Simulation summary

We ran PBEsol on silicon dioxide (P6$_{2}$22, #180) (+0.5% (0001) biaxial strain) and found that its strain normal to the (0001) plane is -0.604 %.
We ran SCC-DFTB (tight binding) on type-VIII clathrate silicon (at 1 gigapascals) and found that its theoretical band gap is 2.70 eV. When Si (α) at ambient pressure is measured, the band gap is 1.1 eV.
When ScZnAlO$_{4}$ (R3m, #160) (+1.5% (0001) biaxial strain, out-of-plane dimension fixed) is calculated with LDA (remark: doubtful), the hole mass (harmonic mean over directions) is 1.701 m_e.
We ran LAK on CdHgSe$_{2}$ (P4/mmm, #123) and found that its volume is 25.2 Å³ per atom.
We ran PBE+D3(BJ) on w-boron nitride (P6$_{3}$mc, #186) (-2% [11$\bar{2}$0] uniaxial strain) and found that its mean electronic relative permittivity is 4.595. As measured, unstrained BN (phase not stated) has an electronic permittivity of 4.5.
We ran PET-OMat-S (machine-learned potential) on aluminum antimonide (Cmcm, #63) (+1.5% [010] uniaxial strain) and found that its volume is 25.1 Å³ per atom. In experiments on unstrained AlSb (F-43m), the volume is 28.86 Å³/atom (diffraction).
When a sheet of GeSb2Se4 (-1% uniaxial strain in its plane, at right angles to a shortest lattice vector) is calculated with r²SCAN (remark: doubtful), the electron affinity is 4.61 eV.
When IrAl (Pnma, #62) is calculated with PBE (remark: doubtful: it includes the strain energy of another functional's geometry), the energy of formation is -0.61 eV per atom. Measurements on IrAl (Pm-3m) find a formation enthalpy of -185 kJ/mol (give or take 0.018, by direct synthesis calorimetry).
When Hf$_{3}$Ge$_{2}$ (P4/mbm, #127) (-1% (110) biaxial strain) is calculated with PBEsol, the volume is 18.1 Å³ per atom.
When Pd$_{2}$Ge (P6$_{3}$/mmc, #194) (at 6 gigapascals) is calculated with PBE, the theoretical band gap is 0.00 eV.
When rock-salt zinc telluride (Fm$\bar{3}$m, #225) is calculated with PBE, the volume is 24.4 Å³ per atom. Experiment gives ZnTe (F-43m) a volume of 28.22 Å³/atom (diffraction).
When CoIr (P6$_{3}$/mmc, #194) is calculated with LAK (remark: not the ground state), the density of states within about 0.2 eV of the Fermi level is 0.718 states/eV per atom, the mean Fermi velocity is 4.421 10⁵ m/s, the spin polarisation near the Fermi level is -56.76 % and the largest spin moment on one atom is 2.204 μB.
When hafnium germanate (P$\bar{4}$m2, #115) is calculated with SevenNet-0 (machine-learned potential), the volume is 10.9 Å³ per atom. Experiment gives HfGeO4 (I41/a) a volume of 10.34 Å³/atom (diffraction).
When Bi$_{2}$RuFeO$_{6}$ (R3, #146) is calculated with PBE (remark: doubtful), the volume is 12.9 Å³ per atom.
When an isolated sheet of zirconium diselenide (uniaxial strain of +6% in the sheet plane, transverse to the shortest primitive vector) is calculated with GFN1-xTB (tight binding), the lowest optical phonon at the zone centre (negative if imaginary) is 76.20 cm⁻¹.
When lanthanum yttrium oxide (C2/m, #12) (-3% (001) biaxial strain) is calculated with mBJ, the hole mass (harmonic mean over directions) is 2.250 m_e.